At the MACE-MPA-0 (machine-learned potential) level, tetragonal CuPd<sub>2</sub>Fe (space group P4/mmm) shows an elastic constant C<sub>44</sub> of 90.68 GPa, a VRH Poisson's ratio of 0.335, an isotropic aggregate V<sub>P</sub> of 4.897 km/s, a transverse sound velocity v<sub>t</sub> of the polycrystalline aggregate of 2.440 km/s and a Debye temperature Θ<sub>D</sub> from the average sound velocity of 338.9 K.
At the MACE-MPA-0 (machine-learned potential) level, MnCu4ZnInGa (space group P4/mmm) (1 + 1 superlattice) (remark: doubtful: it relaxed to a cell whose proportions differ from the given one's by over 8%) shows an elastic constant C<sub>44</sub> of 63.69 GPa, a highest Gamma-point phonon wavenumber of the calculated cell of 217.9 cm^-1, a VRH Poisson's ratio of 0.383, an isotropic aggregate V<sub>P</sub> of 4.204 km/s, a transverse sound velocity v<sub>t</sub> of the polycrystalline aggregate of 1.831 km/s and a Debye temperature Θ<sub>D</sub> from the average sound velocity of 254.1 K.
At the SevenNet-0 (machine-learned potential) level, BaNiRuGe2 (space group I-4m2) (remark: doubtful: it relaxed to a cell whose proportions differ from the given one's by over 8%) shows an elastic constant C<sub>44</sub> of 24.03 GPa, a VRH Poisson's ratio of 0.333, an isotropic aggregate V<sub>P</sub> of 3.556 km/s, a transverse sound velocity v<sub>t</sub> of the polycrystalline aggregate of 1.780 km/s and a Debye temperature Θ<sub>D</sub> from the average sound velocity of 214.8 K.
According to PET-OMAD-S (machine-learned potential), hexagonal Nb<sub>2</sub>Hf<sub>2</sub>C<sub>2</sub>SeS (space group P-6m2) (1/1 SL) has an elastic constant C<sub>44</sub> of 132.3 GPa, a highest Gamma-point phonon wavenumber of the calculated cell of 609.6 cm^-1, a VRH Poisson's ratio of 0.254, an isotropic aggregate V<sub>P</sub> of 5.680 km/s, a transverse sound velocity v<sub>t</sub> of the polycrystalline aggregate of 3.260 km/s and a Debye temperature Θ<sub>D</sub> from the average sound velocity of 443.5 K.
At the MACE-MPA-0 (machine-learned potential) level, trigonal Pb<sub>2</sub>H<sub>2</sub>O<sub>2</sub>ClBr (space group P3m1) shows an elastic constant C<sub>44</sub> of 10.17 GPa, a highest Gamma-point phonon wavenumber of the calculated cell of 3654 cm^-1, a VRH Poisson's ratio of 0.360, an isotropic aggregate V<sub>P</sub> of 3.057 km/s, a transverse sound velocity v<sub>t</sub> of the polycrystalline aggregate of 1.427 km/s and a Debye temperature Θ<sub>D</sub> from the average sound velocity of 175.1 K.
According to PET-OMat-S (machine-learned potential), hexagonal CuBaSb (space group P6<sub>3</sub>/mmc) has an elastic constant C<sub>44</sub> of 26.41 GPa, a VRH Poisson's ratio of 0.234, an isotropic aggregate V<sub>P</sub> of 3.744 km/s, a transverse sound velocity v<sub>t</sub> of the polycrystalline aggregate of 2.206 km/s and a Debye temperature Θ<sub>D</sub> from the average sound velocity of 235.4 K.
According to PBEsol, tetragonal Zn<sub>4</sub>RhCoMn<sub>2</sub> (space group P4/mmm) (1/1 SL) has an elastic constant C<sub>44</sub> of 97.38 GPa and a VRH Poisson's ratio of 0.331.
According to PET-OMat-S (machine-learned potential), tetragonal Sn<sub>4</sub>Cu<sub>2</sub>ZrHf (space group P4mm) has an elastic constant C<sub>44</sub> of 37.14 GPa, a VRH Poisson's ratio of 0.313, an isotropic aggregate V<sub>P</sub> of 4.027 km/s, a transverse sound velocity v<sub>t</sub> of the polycrystalline aggregate of 2.101 km/s and a Debye temperature Θ<sub>D</sub> from the average sound velocity of 257.0 K.
According to PET-MAD-S 1.6 (machine-learned potential), Sc2GeS (space group R-3m) has an elastic constant C<sub>44</sub> of 68.80 GPa, a VRH Poisson's ratio of 0.247, an isotropic aggregate V<sub>P</sub> of 5.925 km/s, a transverse sound velocity v<sub>t</sub> of the polycrystalline aggregate of 3.436 km/s and a Debye temperature Θ<sub>D</sub> from the average sound velocity of 421.8 K.
At the PET-MAD-S 1.6 (machine-learned potential) level, hexagonal ZnAuLa<sub>2</sub>Si<sub>2</sub> (space group P-6m2) shows an elastic constant C<sub>44</sub> of 38.18 GPa, a VRH Poisson's ratio of 0.277, an isotropic aggregate V<sub>P</sub> of 4.225 km/s, a transverse sound velocity v<sub>t</sub> of the polycrystalline aggregate of 2.348 km/s and a Debye temperature Θ<sub>D</sub> from the average sound velocity of 273.8 K.
At the PBEsol level, AgGaS2 (space group P-4m2) shows an elastic constant C<sub>44</sub> of 30.03 GPa, a VRH Poisson's ratio of 0.357, an isotropic aggregate V<sub>P</sub> of 4.628 km/s, a transverse sound velocity v<sub>t</sub> of the polycrystalline aggregate of 2.180 km/s and a Debye temperature Θ<sub>D</sub> from the average sound velocity of 265.1 K. Experimentally, AgGaS2 (I-42d) has a Poisson's ratio of 0.37 and a Debye temperature of 255 K.
According to WC, trigonal ZnHg<sub>3</sub>Se<sub>2</sub>Te<sub>2</sub> (space group P3m1) has an elastic constant C<sub>44</sub> of 12.41 GPa, a highest Gamma-point phonon wavenumber of the calculated cell of 210.8 cm^-1, a VRH Poisson's ratio of 0.361, an isotropic aggregate V<sub>P</sub> of 3.008 km/s, a transverse sound velocity v<sub>t</sub> of the polycrystalline aggregate of 1.402 km/s and a Debye temperature Θ<sub>D</sub> from the average sound velocity of 151.2 K.
According to PET-OMat-S (machine-learned potential), tetragonal Mn<sub>2</sub>V (space group I4/mmm) has an elastic constant C<sub>44</sub> of 94.91 GPa, a highest Gamma-point phonon wavenumber of the calculated cell of 313.2 cm^-1, a VRH Poisson's ratio of 0.279, an isotropic aggregate V<sub>P</sub> of 6.486 km/s, a transverse sound velocity v<sub>t</sub> of the polycrystalline aggregate of 3.593 km/s and a Debye temperature Θ<sub>D</sub> from the average sound velocity of 527.2 K.
According to MACE-MPA-0 (machine-learned potential), hexagonal Pt<sub>3</sub>Ta (space group P-6m2) has an elastic constant C<sub>44</sub> of 32.10 GPa, a highest Gamma-point phonon wavenumber of the calculated cell of 183.0 cm^-1, a VRH Poisson's ratio of 0.401, an isotropic aggregate V<sub>P</sub> of 3.845 km/s, a transverse sound velocity v<sub>t</sub> of the polycrystalline aggregate of 1.563 km/s and a Debye temperature Θ<sub>D</sub> from the average sound velocity of 208.3 K.
At the PET-OMAD-S (machine-learned potential) level, BaSrMg2Si2 (space group P4mm) shows an elastic constant C<sub>44</sub> of 23.10 GPa, a VRH Poisson's ratio of 0.208, an isotropic aggregate V<sub>P</sub> of 4.643 km/s, a transverse sound velocity v<sub>t</sub> of the polycrystalline aggregate of 2.818 km/s and a Debye temperature Θ<sub>D</sub> from the average sound velocity of 311.7 K.
At the PET-MAD-S 1.6 (machine-learned potential) level, tetragonal AlCuSrN (space group P4/nmm) shows an elastic constant C<sub>44</sub> of 35.95 GPa, a highest Gamma-point phonon wavenumber of the calculated cell of 817.4 cm^-1, a VRH Poisson's ratio of 0.307, an isotropic aggregate V<sub>P</sub> of 5.268 km/s, a transverse sound velocity v<sub>t</sub> of the polycrystalline aggregate of 2.781 km/s and a Debye temperature Θ<sub>D</sub> from the average sound velocity of 358.5 K.
According to PET-OMat-S (machine-learned potential), rhombohedral CuAg (space group R-3m) has an elastic constant C<sub>44</sub> of 28.51 GPa, a highest Gamma-point phonon wavenumber of the calculated cell of 204.2 cm^-1, a VRH Poisson's ratio of 0.377, an isotropic aggregate V<sub>P</sub> of 3.898 km/s, a transverse sound velocity v<sub>t</sub> of the polycrystalline aggregate of 1.731 km/s and a Debye temperature Θ<sub>D</sub> from the average sound velocity of 235.9 K.
At the SevenNet-l3i5 (machine-learned potential) level, Pt2CuIn (space group I4/mmm) shows an elastic constant C<sub>44</sub> of 52.61 GPa, a VRH Poisson's ratio of 0.382, an isotropic aggregate V<sub>P</sub> of 3.898 km/s, a transverse sound velocity v<sub>t</sub> of the polycrystalline aggregate of 1.702 km/s and a Debye temperature Θ<sub>D</sub> from the average sound velocity of 227.5 K.
According to MACE-MPA-0+D3(BJ) (machine-learned potential), rhombohedral Fe<sub>3</sub>Ti<sub>2</sub>As<sub>2</sub> (space group R3m) has an elastic constant C<sub>44</sub> of 78.59 GPa, a VRH Poisson's ratio of 0.359, an isotropic aggregate V<sub>P</sub> of 6.975 km/s, a transverse sound velocity v<sub>t</sub> of the polycrystalline aggregate of 3.270 km/s and a Debye temperature Θ<sub>D</sub> from the average sound velocity of 469.7 K.
According to MACE-MPA-0 (machine-learned potential), TiTaRuNi3 (space group R3m) has an elastic constant C<sub>44</sub> of 77.86 GPa, a highest Gamma-point phonon wavenumber of the calculated cell of 363.5 cm^-1, a VRH Poisson's ratio of 0.328, an isotropic aggregate V<sub>P</sub> of 5.583 km/s, a transverse sound velocity v<sub>t</sub> of the polycrystalline aggregate of 2.825 km/s and a Debye temperature Θ<sub>D</sub> from the average sound velocity of 396.6 K.
According to MACE-MPA-0 (machine-learned potential), trigonal NbTiC (space group P-3m1) (2/2 SL) has an elastic constant C<sub>44</sub> of 20.98 GPa and a VRH Poisson's ratio of 0.357.
According to PET-OMat-S (machine-learned potential), tetragonal Cs<sub>4</sub>Cd<sub>4</sub>P<sub>2</sub>BiSb (space group P4mm) (1/1 SL) has an elastic constant C<sub>44</sub> of 8.51 GPa, a VRH Poisson's ratio of 0.216, an isotropic aggregate V<sub>P</sub> of 2.259 km/s, a transverse sound velocity v<sub>t</sub> of the polycrystalline aggregate of 1.359 km/s and a Debye temperature Θ<sub>D</sub> from the average sound velocity of 136.4 K.
According to PET-OMat-S (machine-learned potential), Ca2MgH6 (space group P-3m1) has an elastic constant C<sub>44</sub> of 42.49 GPa, a highest Gamma-point phonon wavenumber of the calculated cell of 1350 cm^-1, a VRH Poisson's ratio of 0.202, an isotropic aggregate V<sub>P</sub> of 7.200 km/s, a transverse sound velocity v<sub>t</sub> of the polycrystalline aggregate of 4.402 km/s and a Debye temperature Θ<sub>D</sub> from the average sound velocity of 661.7 K.
According to MACE-MPA-0 (machine-learned potential), K6OSeS (space group P-3m1, #164) (2 + 2 superlattice) has an elastic constant C<sub>44</sub> of 13.47 GPa, a VRH Poisson's ratio of 0.249, an isotropic aggregate V<sub>P</sub> of 3.989 km/s, a transverse sound velocity v<sub>t</sub> of the polycrystalline aggregate of 2.307 km/s and a Debye temperature Θ<sub>D</sub> from the average sound velocity of 249.5 K.
According to PET-MAD-S 1.6 (machine-learned potential), hexagonal BiCuPtBa<sub>2</sub>Sb (space group P-6m2) (1/1 SL) has an elastic constant C<sub>44</sub> of 25.15 GPa, a highest Gamma-point phonon wavenumber of the calculated cell of 161.8 cm^-1, a VRH Poisson's ratio of 0.304, an isotropic aggregate V<sub>P</sub> of 3.265 km/s, a transverse sound velocity v<sub>t</sub> of the polycrystalline aggregate of 1.731 km/s and a Debye temperature Θ<sub>D</sub> from the average sound velocity of 185.0 K.
At the MACE-MPA-0 (machine-learned potential) level, NiMoAs2 (space group P63/mmc) shows an elastic constant C<sub>44</sub> of 104.4 GPa, a highest Gamma-point phonon wavenumber of the calculated cell of 238.3 cm^-1, a VRH Poisson's ratio of 0.303, an isotropic aggregate V<sub>P</sub> of 5.778 km/s, a transverse sound velocity v<sub>t</sub> of the polycrystalline aggregate of 3.071 km/s and a Debye temperature Θ<sub>D</sub> from the average sound velocity of 409.9 K.
According to PET-MAD-S 1.6 (machine-learned potential), tetragonal SrPt2GeSi (space group P4/nmm) has an elastic constant C<sub>44</sub> of 45.35 GPa, a VRH Poisson's ratio of 0.353, an isotropic aggregate V<sub>P</sub> of 3.882 km/s, a transverse sound velocity v<sub>t</sub> of the polycrystalline aggregate of 1.850 km/s and a Debye temperature Θ<sub>D</sub> from the average sound velocity of 231.9 K.
At the MACE-MPA-0 (machine-learned potential) level, hexagonal ordered Cu<sub>5</sub>Al<sub>0.5</sub>In<sub>0.5</sub> (space group P-62m) (1/1 SL) shows an elastic constant C<sub>44</sub> of 38.72 GPa, a VRH Poisson's ratio of 0.356, an isotropic aggregate V<sub>P</sub> of 4.592 km/s, a transverse sound velocity v<sub>t</sub> of the polycrystalline aggregate of 2.174 km/s and a Debye temperature Θ<sub>D</sub> from the average sound velocity of 310.2 K.
According to PBEsol, FrKAu2Te2 (space group P-3m1) has an elastic constant C<sub>44</sub> of 11.34 GPa, a highest Gamma-point phonon wavenumber of the calculated cell of 119.0 cm^-1, a VRH Poisson's ratio of 0.305, an isotropic aggregate V<sub>P</sub> of 2.597 km/s, a transverse sound velocity v<sub>t</sub> of the polycrystalline aggregate of 1.375 km/s and a Debye temperature Θ<sub>D</sub> from the average sound velocity of 141.9 K.
At the r2SCAN level, MgYCuAs2 (space group P3m1) shows an elastic constant C<sub>44</sub> of 41.01 GPa, a transverse sound velocity v<sub>t</sub> of the polycrystalline aggregate of 2.905 km/s and a Debye temperature Θ<sub>D</sub> from the average sound velocity of 350.2 K.
According to PBEsol, tetragonal IrFe<sub>3</sub>Hf<sub>4</sub> (space group P4/mmm) has an elastic constant C<sub>44</sub> of 67.50 GPa, a highest Gamma-point phonon wavenumber of the calculated cell of 225.4 cm^-1, a VRH Poisson's ratio of 0.352, an isotropic aggregate V<sub>P</sub> of 4.373 km/s, a transverse sound velocity v<sub>t</sub> of the polycrystalline aggregate of 2.087 km/s and a Debye temperature Θ<sub>D</sub> from the average sound velocity of 280.4 K.
At the SevenNet-0 (machine-learned potential) level, tetragonal Ga<sub>2</sub>Se<sub>2</sub>S (space group I4<sub>1</sub>md) shows an elastic constant C<sub>44</sub> of 12.91 GPa, a highest Gamma-point phonon wavenumber of the calculated cell of 336.8 cm^-1, a VRH Poisson's ratio of 0.297, an isotropic aggregate V<sub>P</sub> of 3.100 km/s, a transverse sound velocity v<sub>t</sub> of the polycrystalline aggregate of 1.666 km/s and a Debye temperature Θ<sub>D</sub> from the average sound velocity of 180.9 K.